Computed values

Compound & Symmetry & Case & Theory & Volume [Å³ per atom] & experiment \\
\hline
PbCdTe$_2$ & R-3m & +1.2% [0001] uniaxial strain & r²SCAN & 31.5 & - \\
In$_2$PSb & P3m1 & 25% unlike-species pairs, P3m1 ordering & PET-OMat-S (machine-learned potential) & 31.4 & - \\
HfZrO$_4$ & R-3m & - & GGA-PBEsol & 10.7 & - \\
Ti2Nb2VN5 & I4mm & -2% biaxial strain in the (100) plane & PET-OMat-S (machine-learned potential) & 9.9 & - \\
TaWMo$_2$ & P2/m & (001)-plane biaxial strain: -1% & RPBE & 16.5 & - \\
A15 Mo$_3$Si & - & - & r²SCAN & 14.6 & volume 14.58 Å³/atom (diffraction) \\
trigonal Se & P3121 & - & PET-MAD-S 1.6 (machine-learned potential) & 31.2 & volume 27.26 Å³/atom (diffraction) \\
In2GaAlN4 & Cm & -1% biaxial strain in the (001) plane & SevenNet-l3i5 (machine-learned potential) & 13.3 & - \\
Ti$_5$MoIr$_6$ & Pm & - & PET-OMAD-S (machine-learned potential) & 14.6 & - \\
InGaAsCl & R3m & - & optB88-vdW & 29.9 & - \\
RuSi$_2$ & Fm-3m & - & r²SCAN & 14.9 & - \\
AgTe2Se & I4/mmm & - & SCAN & 25.3 & - \\
HfTiN$_2$ & C2/m & - & r²SCAN & 10.6 & - \\
SiC & P3m1 & +1% uniaxial strain along [0001] & PET-OMat-S (machine-learned potential) & 10.6 & unstrained SiC (R3m): volume 10.36 Å³/atom (diffraction) \\
antifluorite Mg$_2$Sn & Fm-3m & - & r²SCAN & 25.6 & volume 25.73 Å³/atom (diffraction) \\
LaAgTa$_2$O$_7$ & I-4m2 & -1% [110] uniaxial strain & PET-OMat-S (machine-learned potential) & 15.1 & - \\
Ni$_3$Sn$_2$Sb$_2$ & Cm & (001)-plane biaxial strain: -1% & SevenNet-0 (machine-learned potential) & 18.5 & - \\
Li2PbNb2O7 & I4/mmm & - & GGA-PBEsol & 11.7 & - \\
Hf$_3$Si$_3$N$_8$ & R3 & - & GGA-PBEsol & 11.5 & - \\
GeSb$_2$Te$_4$ & I-4m2 & - & GGA-PBE & 32.2 & - \\
Y$_2$Ge$_2$O$_7$ & C2/m & - & r²SCAN & 14.1 & Y2Ge2O7 (P41212): volume 13.02 Å³/atom (diffraction) \\
MgZnSn2O6 & R3 & at 6 GPa & SevenNet-0 (machine-learned potential) & 11.4 & - \\
hcp Cd & P63/mmc & - & r²SCAN & 21.9 & volume 21.59 Å³/atom (diffraction) \\
ZrSi$_3$O$_8$ & P-4m2 & under 6 GPa & rigid-ion Morse (force field) & 19.4 & - \\
GeSi3 & R3m & -1.2% biaxial strain in the (0001) plane & Tersoff (force field) & 20.3 & - \\
PdCo$_3$Ge$_2$Si$_2$ & Pm & - & GGA-PBEsol & 12.8 & - \\
rutile-type SiO$_2$ & - & -1.2% [110] uniaxial strain & LDA & 7.5 & unstrained SiO2 (P42/mnm): volume 7.77 Å³/atom (diffraction) \\
NiCoPd & P3m1 & - & GGA-PBE & 12.6 & - \\
GeSi$_7$ & R3m & (0001)-plane biaxial strain: -0.8% & GGA-PBEsol & 20.1 & - \\
HfWTa$_2$Si$_4$ & Pm & - & GGA-PBE & 15.6 & - \\
CaAg2GeO4 & I-42m & +0.8% uniaxial strain along [100] & GGA-PBEsol & 15.0 & - \\
ZnTe & - & under 1 GPa & GGA-PBE & 28.9 & ZnTe (F-43m) at ambient pressure: volume 28.22 Å³/atom (diffraction) \\